Calculated properties

At the hybrid DFT (HSE06) level, TaP (I4_1md, tetragonal) (+0.8% uniaxial strain parallel to [110]) shows a volume per atom of 15.7 A^3/atom.
According to EAM (force field), FePd8Cu2 (C2/m, monoclinic) (biaxial ε_∥ = +1%, (001) plane) has a volume per atom of 14.1 A^3/atom.
According to PET-OMat-S (machine-learned potential), LaPdSn2 (P4/nmm, tetragonal) has a volume per atom of 25.8 A^3/atom.
According to DFT-PBEsol, Ba3Ag2P4 (C2/m, monoclinic) has a volume per atom of 24.3 A^3/atom.
According to optB86b-vdW, Ta4RhAl (I422, tetragonal) has a volume per atom of 17.0 A^3/atom.
At the PET-OMat-S (machine-learned potential) level, TiFe3Al2 (P4/mmm, tetragonal) shows a volume per atom of 12.3 A^3/atom.
At the SevenNet-l3i5 (machine-learned potential) level, Pb3Ge3S2Se4 (P-3m1, trigonal) shows a volume per atom of 25.5 A^3/atom.
At the PET-OMat-S (machine-learned potential) level, InGa5P6 (Pmm2, orthorhombic) shows a volume per atom of 21.7 A^3/atom.
At the r2SCAN+D3(BJ) level, C10H7As3 (P-1) shows a volume per atom of 13.1 A^3/atom.
According to DFT (r2SCAN), Y5ScSb6 (C2/m) (-0.75% biaxial strain in the (001) plane) has a volume per atom of 29.0 A^3/atom.
According to vdW-DF-C09, stannite Cu2ZnGeS4 (I-42m) (+3% uniaxial strain along [001]) has a volume per atom of 18.8 A^3/atom.
At the vdW-DF level, Mo2ZnC (R-3m) shows a volume per atom of 13.9 A^3/atom.
At the SevenNet-0 (machine-learned potential) level, TiSi3O8 (P2/m, monoclinic) (biaxial ε_∥ = +1%, (001) plane) shows a volume per atom of 8.7 A^3/atom.
At the MACE-MPA-0 (machine-learned potential) level, Li4HgP2 (R-3m, rhombohedral) shows a volume per atom of 19.2 A^3/atom.
According to r2SCAN+rVV10, Nb8Cr (I4/mmm, tetragonal) has a volume per atom of 17.2 A^3/atom.
According to rev-vdW-DF2, C34H42N6NiS4 (P-1) has a volume per atom of 10.0 A^3/atom. Experiment gives it a volume of 10.96 Å³/atom (296 K, diffraction).